Computed values

When a sheet of TiSnSSe3 (+1% uniaxial strain along a shortest lattice vector) is calculated with DFT-PBE, the in-plane transverse strain is -0.241 %.

We ran DFT-r2SCAN on TiV4Si3 (space group #140) (+2.4% biaxial strain in the (001) plane) and found that its average volume per atom is 13.7 Å³/atom.

When HfZrTiN3 (space group #156) (+1.5% biaxial strain in the (0001) plane) is calculated with DFT-PBE, the average volume per atom is 11.4 Å³/atom.

When a sheet of HfSn2S6 is calculated with DFT-PBE, the electron affinity χ is 5.63 eV.

When BPS4 (space group #23) is calculated with r²SCAN+D3(BJ), the lattice constant a is 5.233 Å, the length of lattice vector b is 5.603 Å, the c is 8.821 Å, the calculated density is 2.183 g cm⁻³, the average nearest-neighbor distance is 1.951 Å and the shortest center-to-vertex distance in the P coordination polyhedron is 2.038 Å. In the lab, BPS4 (I222) shows a = 5.25, b = 5.6, c = 9.04 Å (diffraction, on the paper's own axes) and a density of 2.12 g/cm³ (α, orthorhombic, calculated from measured lattice parameters, X-ray).

We ran SevenNet-0 (machine-learned potential) on CoAu2Cu (space group #12) (-1% biaxial strain in the (100) plane) and found that its strain energy is 2.147 meV atom⁻¹ and its average in-plane stress (tensile positive) is -2.352 GPa.

When ordered Ge0.25Si0.75 (space group #160) (+2% biaxial strain in the (0001) plane) is calculated with DFT-PBEsol, the average volume per atom is 21.4 Å³/atom.

When Y2Sc3N5 (space group #12) is calculated with PET-OMAD-S (machine-learned potential), the lowest optical phonon frequency at Γ (imaginary shown as negative) is 156.2 cm⁻¹.

When TiVGe4 (space group #22) (+0.8% uniaxial strain along [100]) is calculated with PET-MAD-S 1.6 (machine-learned potential), the average volume per atom is 15.1 Å³/atom.

We ran TPSS on Ca3CTe (space group #221) (-2.25% uniaxial strain along [001], other dimensions held) and found that its strain energy is 4.305 meV atom⁻¹ and its uniaxial stress (tension positive) is -2.418 GPa.

When alumotantite (AlTaO4) is calculated with MACE-MPA-0 (machine-learned potential), the enthalpy of formation is -3.10 eV/atom.

We ran HSEsol on AgCu2Al3O6 (space group #12) and found that its theoretical smallest direct gap is 3.702 eV.

We ran MACE-MPA-0 (machine-learned potential) on L12 LaSn3 (space group Pm-3m) and found that its average volume per atom is 27.7 Å³/atom. When it is measured, the volume is 27.34 Å³/atom (diffraction).

When a 2D sheet of LaYGeI2 is calculated with DFT-PBEsol (remark: doubtful), the electron affinity χ is 4.40 eV.

When Co2HfSi2 (space group I4/mmm) (+2.4% uniaxial strain along [001], other dimensions held) is calculated with PET-OMAD-S (machine-learned potential), the lowest optical phonon frequency at Γ (imaginary shown as negative) is 135.0 cm⁻¹.

We ran DFT-HSE06 on a sheet of W2Se3Te (-2% biaxial strain in its plane) and found that its theoretical energy gap is 1.94 eV.